Calculations on orthorhombic ordered Hf0.75Ti0.25S2 (Pmm2) with HSE06+D3(BJ) yield a calculated bandgap energy of 1.68 eV.
Calculations on tetragonal Cu2CaSiTe4 (I-42m) with WC yield a calculated bandgap energy of 0.81 eV.
With DFT (LDA), we obtain for orthorhombic ordered Ge0.125Si0.875 (Pmm2) a calculated bandgap energy of 0.47 eV.
With r²SCAN+rVV10, we obtain for hexagonal Pd6MoSi6 (P6/mmm) a calculated bandgap energy of 0.00 eV.
With DFT-r2SCAN, we obtain for antifluorite dipotassium selenide a calculated bandgap energy of 2.54 eV.
With DFT-PBE, we obtain for orthorhombic Mn2FeNi3 (Pmmm) a calculated bandgap energy of 0.00 eV.
Calculations on monoclinic Nb3AsP2 (C2) with DFT-HSE06 yield a calculated bandgap energy of 0.00 eV.
Calculations on cubic perovskite strontium titanium trioxide (+1.5% uniaxial strain along [001]) with DFT-PBE yield a calculated bandgap energy of 1.75 eV. When unstrained SrTiO3 (cubic perovskite, Pm-3m) is measured, the band gap is 3.2 eV.
Calculations on trigonal Y3C2I (P-3m1) with DFT-PBE yield a calculated bandgap energy of 0.34 eV.
With HSE06@PBE, we obtain for InAl2N3 (Cmc21) a calculated bandgap energy of 2.66 eV.
Calculations on Na6MnCl8 (Fm-3m) (-3% uniaxial strain along [110]) with DFT-PBEsol yield a calculated bandgap energy of 2.32 eV.
Calculations on PbMgSSe (P3m1) with HSE06@PBE yield a calculated bandgap energy of 1.59 eV.
Calculations on InTe (R3m) with PBE+D3(BJ) yield a calculated bandgap energy of 0.21 eV. Measurements on InTe (I4/mcm) find a band gap of 0.22 eV (polycrystal, optical absorption).
Calculations on monoclinic PbGeO3 (lead metagermanate) (Cm) (+1% uniaxial strain along [100]) with DFT (LDA) (remark: doubtful: the gap is so narrow that the bands may be crossed or inverted) yield a calculated bandgap energy of 0.12 eV. As measured, PbGeO3 (phase not stated) has an optical gap of 3.94 eV (powder, nanostructure, flower-like microstructures of nanorods 100-300 nm wide, optical absorption edge).
Calculations on In5P4Sb (I-4) with DFT-PBE yield a calculated bandgap energy of 0.41 eV.
With optB88-vdW, we obtain for trigonal Hf2ZrS5Se (P3m1) (-1.5% biaxial strain in the (0001) plane) a calculated bandgap energy of 0.37 eV.
With HSE06@PBE, we obtain for tetragonal ordered Ga0.875Al0.125P (P-4m2) (-2.4% biaxial strain in the (001) plane) a calculated bandgap energy of 1.99 eV.
Calculations on tetragonal ordered RbIn0.5Al0.5Se2 (I-42m) with DFT-PBEsol yield a calculated bandgap energy of 2.10 eV.
Calculations on La2YScO6 (Amm2) with DFT-HSE06 yield a calculated bandgap energy of 4.81 eV.
Calculations on tetragonal barium metatitanate (-0.5% uniaxial strain along [100]) with DFT-PBE yield a calculated bandgap energy of 1.83 eV. In the lab, unstrained BaTiO3 (P4mm) shows a band gap of 3.2 eV.
Calculations on melilite-type Ba2CdGe2O7 (on the lattice of Ba2ZnGe2O7) with AM05 yield a calculated bandgap energy of 3.25 eV.
Calculations on SnSe2 (Ibam) with HSE06@PBE yield a calculated bandgap energy of 2.15 eV. In experiments on SnSe2 (phase not stated), the band gap is 1.0 eV (single crystal, indirect, forbidden transitions, optical absorption).
With WC, we obtain for LaAu (Cmcm) (at 1 GPa) a calculated bandgap energy of 0.00 eV.
Calculations on cubic SnC7 (P-43m) with PBE0@PBE yield a calculated bandgap energy of 3.07 eV.
With DFT-PBE, we obtain for Ge3Si13 (Cm) (+0.8% biaxial strain in the (001) plane) a calculated bandgap energy of 0.48 eV.
With DFT-PBEsol, we obtain for pyrochlore cadmium osmate (-2% uniaxial strain along [111]) a calculated bandgap energy of 0.00 eV. In experiments on unstrained Cd2Os2O7 (pyrochlore, Fd-3m), the band gap is 0.08 eV (resistivity).
Calculations on trigonal SnW2MoS8 (P3m1) (-1% uniaxial strain along [11-20]) with rev-vdW-DF2 yield a calculated bandgap energy of 0.00 eV.
With DFT-HSE06, we obtain for monoclinic CuSbS2O8 (Pm) (remark: doubtful: the step to a band edge, which was taken from another method's bands, may not hold here) a calculated bandgap energy of 1.50 eV.
With vdW-DF-C09, we obtain for trigonal TiMoSe4 (P-3m1) a calculated bandgap energy of 0.00 eV.
Calculations on monoclinic ordered GaTe0.375Se0.375S0.25 (Pm) (+2.25% shear strain between [100] and [010]) with HSE06@PBE yield a calculated bandgap energy of 1.13 eV.
With DFT (LDA), we obtain for HfS3 (P21/m) (-2% uniaxial strain along [001]) a calculated bandgap energy of 0.95 eV. In the lab, unstrained HfS3 (monoclinic P2_1/m, P21/m) shows a band gap of 2.45 eV (single crystal, UV-VIS absorption).
Calculations on trigonal ordered SnS0.25Se0.25Te1.5 (P3m1) (on the lattice of Mo4SSeTe6) with DFT-PBEsol yield a calculated bandgap energy of 0.00 eV.